Simulation summary

DFT (PBEsol) run on CsKMoOF5 in Imm2 finished: largest on-site spin moment = 0.849 μB
HSE06 hybrid DFT run on CsCuF3 in P4/mbm finished: largest on-site spin moment = 0.824 μB
DFT-LDA run on Fe₃W₂Si in P6₃/mmc, 120° magnetically ordered state finished: largest on-site spin moment = 0.666 μB, energy referenced to the calculation started from parallel spins = 47.42 meV per Fe atom
rev-vdW-DF2 run on FeAuFBr₃ in P1 finished: largest on-site spin moment = 3.679 μB
r2SCAN meta-GGA run on RhRbCs₃O₄ in Cm, +5.4% shear deformation between [010] and [100] finished: largest on-site spin moment = 1.625 μB, energy difference ΔE with respect to the unstrained lattice = 2.391 meV/atom, τ_shear = 0.581 GPa
DFT (PBEsol) run on tetragonal strontium nickel tungstate, under uniaxial strain of +2% in the [001] direction, other dimensions fixed finished: largest on-site spin moment = 1.569 μB, energy difference ΔE with respect to the unstrained lattice = 3.300 meV/atom, uniaxial stress (tension positive) = 4.623 GPa; vs observed: unstrained Sr2NiWO6 (tetragonal B-site ordered double perovskite, I4/m): ordered moment 1.9 μB (for Ni, 1.5 K, neutron powder diffraction)
HSE06 hybrid DFT run on Fe₂Ca₃O₅Cl₂ in I4/mmm finished: largest on-site spin moment = 4.230 μB
r²SCAN+rVV10 run on CuRhF₆ in Cm finished: largest on-site spin moment = 1.106 μB, density of states N(E) averaged over approximately EF ± 0.4 eV = 0.365 states/eV per atom, spin polarization near EF = -63.41 %
HSE06 hybrid DFT run on La₂ErO₄Cl in P4/mmm (remark: not the ground state) finished: largest on-site spin moment = 2.959 μB
r²SCAN+rVV10 run on NiInCu₂F₈ in Cmmm finished: largest on-site spin moment = 1.745 μB
MGGAC run on MnFeO₃ in P2₁/m, at 4 GPa finished: largest on-site spin moment = 3.826 μB
rSCAN run on Cs2MnF5 in P4/mmm (remark: not the ground state) finished: largest on-site spin moment = 3.723 μB